DFT results

matlockite-type BiOI
functional: SCAN
computed electronic band gap: 1.8 eV
measured: band gap 1.8 eV (PbFCl type, approximate)

alpha-ZrW$_2$O$_8$
functional: vdW-DF2
computed electronic band gap: 3.6 eV
measured: band gap 4.0 eV

NaCeP2Se6 (space group P21/c)
functional: HSE06
computed electronic band gap: 3.0 eV

chalcopyrite CuAlS$_2$ (space group #122), geometry optimized with r2SCAN
functional: r2SCANh
computed electronic band gap: 3.0 eV
measured: band gap 3.45 eV

Cs2CdSn3Se8 (space group P212121)
functional: optB86b-vdW
computed electronic band gap: 1.0 eV
measured: band gap 2.16 eV (orthorhombic)

chalcopyrite ZnGeP2 (space group I-42d)
functional: vdW-DF-cx
computed electronic band gap: 1.1 eV
measured: band gap 2.2 eV

Pr2Te4O11 (space group C2/c), on the r2SCAN structure
functional: PBE0
remark: 4f levels left out
computed electronic band gap: 5.4 eV

CsBa$_2$SnS$_4$Cl (space group #14), after r2SCAN+rVV10 structural relaxation
functional: G₀W₀@PBE
computed electronic band gap: 4.2 eV
measured: CsBa2SnS4Cl (α, monoclinic): band gap 2.6 eV

Zn$_2$MoO$_4$(SeO$_3$) (space group #4), geometry optimized with r2SCAN
functional: DD-r2SCANH with spin-orbit coupling
computed electronic band gap: 6.6 eV

Cs2AgBiBr6 (space group Fm-3m)
functional: HSE06+D3
computed electronic band gap: 2.1 eV
measured: band gap 2.19 eV (elpasolite (double perovskite), powder, indirect)

TlAgTe$_2$ (space group #119)
functional: HSE06, corrected for spin-orbit coupling
computed electronic band gap: 0.0 eV
measured: TlAgTe2 (phase not stated): band gap 0.6 eV

LuN (space group Fm-3m)
functional: PBE
computed electronic band gap: 0.0 eV
measured: band gap 1.55 eV (rock-salt)

lacunar spinel GaNb$_4$S$_8$
functional: r2SCAN0
computed electronic band gap: 1.1 eV
measured: band gap 0.13 eV (cubic lacunar spinel, single crystal, 300 K, infrared reflectivity)

delta-Y$_2$S$_3$ (space group #11), geometry optimized with r2SCAN
functional: CAM-B3LYP
computed electronic band gap: 5.2 eV
measured: band gap 2.58 eV (monoclinic)

zinc-blende AlP (space group F-43m)
functional: r2SCANh
computed electronic band gap: 2.4 eV
measured: band gap 2.45 eV (300 K, indirect absorption edge)

pyrochlore La$_2$Hf$_2$O$_7$ (space group #227)
functional: optB88-vdW
computed electronic band gap: 4.2 eV
measured: La2Hf2O7 (Fd-3m): band gap 5.6 eV (film, photoconductivity)